DFT results

RuSi<sub>2</sub> [No. 225], lattice fixed to that of CoSi<sub>2</sub> / PBE / density of electronic states g(E) within roughly 0.2 eV on either side of the Fermi level: 0.576 states/eV per atom / Fermi velocity averaged over the Fermi surface: 6.661 10⁵ m/s
Pd<sub>2</sub>Ag<sub>3</sub>LiH<sub>4</sub> [No. 38], uniaxially strained by -1% along [100] / rev-vdW-DF2 / density of electronic states g(E) within roughly 0.2 eV on either side of the Fermi level: 0.131 states/eV per atom
Al<sub>4</sub>AuPd [No. 166], P = 5 GPa / PBE / density of electronic states g(E) within roughly 0.2 eV on either side of the Fermi level: 0.336 states/eV per atom
TiMnLa<sub>2</sub>O<sub>6</sub> [No. 225] / PBE / density of electronic states g(E) within roughly 0.2 eV on either side of the Fermi level: 0.297 states/eV per atom / spin polarization near E<sub>F</sub>: -97.42 % / maximum local spin moment: 1.331 μB
L10 PtFe [No. 123], +1.5% (001) biaxial strain / optB88-vdW / density of electronic states g(E) within roughly 0.2 eV on either side of the Fermi level: 0.729 states/eV per atom / Fermi velocity averaged over the Fermi surface: 4.601 10⁵ m/s / spin polarization near E<sub>F</sub>: -50.21 % / maximum local spin moment: 2.973 μB / E(ε) − E(0): 6.776 meV atom⁻¹ / average in-plane stress (tensile positive): 3.594 GPa; vs observed: PtFe (P4/mmm): ordered moment 2.8 μB (for Fe, by neutron diffraction, on a bulk sample)
nickeline (NiAs), -1% (0001) biaxial strain / PBE / density of electronic states g(E) within roughly 0.2 eV on either side of the Fermi level: 0.566 states/eV per atom / average in-plane stress (tensile positive): -2.158 GPa
WV<sub>2</sub>TaSi<sub>4</sub> [No. 47], P = 4 GPa / PBE / density of electronic states g(E) within roughly 0.2 eV on either side of the Fermi level: 0.622 states/eV per atom
Ga<sub>2</sub>Ta<sub>3</sub> [No. 127], +1% (110) biaxial strain / PBE / density of electronic states g(E) within roughly 0.2 eV on either side of the Fermi level: 0.339 states/eV per atom / E(ε) − E(0): 3.313 meV atom⁻¹ / average in-plane stress (tensile positive): 3.217 GPa
B20 NiSi [P213], -1.5% uniaxial strain along [110] / LDA (VWN) / density of electronic states g(E) within roughly 0.2 eV on either side of the Fermi level: 0.339 states/eV per atom
NbTeSe, two-dimensional (2D) nanosheet / PBE / density of electronic states g(E) within roughly 0.2 eV on either side of the Fermi level: 0.721 states/eV per atom
VWNbS<sub>6</sub>, two-dimensional (2D) nanosheet / PBE / density of electronic states g(E) within roughly 0.2 eV on either side of the Fermi level: 0.421 states/eV per atom
Sn₄BNS₂ [P-3m1, No. 164] / PBEsol / density of electronic states g(E) within roughly 0.2 eV on either side of the Fermi level: 0.368 states/eV per atom
HfNb2N3 [I4/mmm] / r2SCAN / density of electronic states g(E) within roughly 0.2 eV on either side of the Fermi level: 0.372 states/eV per atom
Mo<sub>2</sub>TiSi<sub>6</sub> [No. 21] / LDA / density of electronic states g(E) within roughly 0.2 eV on either side of the Fermi level: 0.385 states/eV per atom
HfBiCl, sheet, +1% biaxial strain in its plane / PBE / density of electronic states g(E) within roughly 0.2 eV on either side of the Fermi level: 0.595 states/eV per atom / E(ε) − E(0): 1.715 meV atom⁻¹ / average in-plane stress σ<sub>2D</sub> (+ tensile, − compressive): 0.987 N/m
TaWNb₂P₄ [Amm2, No. 38] / r2SCAN / density of electronic states g(E) within roughly 0.2 eV on either side of the Fermi level: 0.304 states/eV per atom
CrCoS<sub>2</sub>Br<sub>2</sub>, two-dimensional (2D) nanosheet / PBE (remark: doubtful) / density of electronic states g(E) within roughly 0.2 eV on either side of the Fermi level: 0.203 states/eV per atom / spin polarization near E<sub>F</sub>: 42.66 %
YAl2Si2 [P-3m1] / PBE / density of electronic states g(E) within roughly 0.2 eV on either side of the Fermi level: 0.327 states/eV per atom
AlCuAg<sub>2</sub> [No. 25], lattice fixed to that of Ag<sub>2</sub>CuSn / PBEsol / density of electronic states g(E) within roughly 0.2 eV on either side of the Fermi level: 0.351 states/eV per atom
In<sub>2</sub>Te<sub>3</sub>, two-dimensional (2D) nanosheet / PBE (remark: doubtful) / density of electronic states g(E) within roughly 0.2 eV on either side of the Fermi level: 0.385 states/eV per atom
β-Sn [I41/amd] / PBE+D2 / density of electronic states g(E) within roughly 0.2 eV on either side of the Fermi level: 0.468 states/eV per atom / Fermi velocity averaged over the Fermi surface: 12.60 10⁵ m/s
ZrHf<sub>2</sub>Y [No. 25], uniaxial ε_[001] = +3.6%, ε<sub>⊥</sub> = 0 / r2SCAN / density of electronic states g(E) within roughly 0.2 eV on either side of the Fermi level: 0.835 states/eV per atom / Fermi velocity averaged over the Fermi surface: 2.888 10⁵ m/s / E(ε) − E(0): 13.05 meV atom⁻¹ / σ (uniaxial, tension positive): 4.444 GPa
TiV2 [Fd-3m], -1.5% uniaxial strain along [111] / r2SCAN / density of electronic states g(E) within roughly 0.2 eV on either side of the Fermi level: 2.660 states/eV per atom / E(ε) − E(0): -0.925 meV atom⁻¹ / σ (uniaxial, tension positive): 1.028 GPa
Nb<sub>2</sub>ScAsS<sub>4</sub> [No. 164] / vdW-DF-C09 (remark: doubtful) / density of electronic states g(E) within roughly 0.2 eV on either side of the Fermi level: 0.257 states/eV per atom
PbGe [No. 216], uniaxially strained by +1.6% along [111] / PBEsol / density of electronic states g(E) within roughly 0.2 eV on either side of the Fermi level: 0.167 states/eV per atom / Fermi velocity averaged over the Fermi surface: 8.093 10⁵ m/s / E(ε) − E(0): 1.742 meV atom⁻¹ / σ (uniaxial, tension positive): 1.162 GPa
BiPFe<sub>2</sub>O<sub>6</sub> [No. 160], non-spin-polarized / r2SCAN / density of electronic states g(E) within roughly 0.2 eV on either side of the Fermi level: 0.707 states/eV per atom
CoNi3 [R-3m], -1.5% uniaxial strain along [0001] / PBEsol / density of electronic states g(E) within roughly 0.2 eV on either side of the Fermi level: 1.220 states/eV per atom / Fermi velocity averaged over the Fermi surface: 2.959 10⁵ m/s / spin polarization near E<sub>F</sub>: -73.89 % / maximum local spin moment: 1.728 μB / E(ε) − E(0): 3.325 meV atom⁻¹ / σ (uniaxial, tension positive): -6.202 GPa; vs observed: unstrained CoNi3 (alloy, Fm-3m): ordered moment 1.9 μB (for Co, neutron diffuse scattering)
rock salt SiC [No. 225] / BLYP / density of electronic states g(E) within roughly 0.2 eV on either side of the Fermi level: 0.149 states/eV per atom
In<sub>2</sub>BP<sub>3</sub> [No. 156] / rev-vdW-DF2 / density of electronic states g(E) within roughly 0.2 eV on either side of the Fermi level: 0.030 states/eV per atom
Pt<sub>2</sub>Ge [No. 194] / LDA / density of electronic states g(E) within roughly 0.2 eV on either side of the Fermi level: 0.545 states/eV per atom
TaNF [P3m1] / PBE+rVV10L / density of electronic states g(E) within roughly 0.2 eV on either side of the Fermi level: 0.834 states/eV per atom / Fermi velocity averaged over the Fermi surface: 2.225 10⁵ m/s
MoNb [No. 65] / TPSS / density of electronic states g(E) within roughly 0.2 eV on either side of the Fermi level: 0.637 states/eV per atom / Fermi velocity averaged over the Fermi surface: 7.491 10⁵ m/s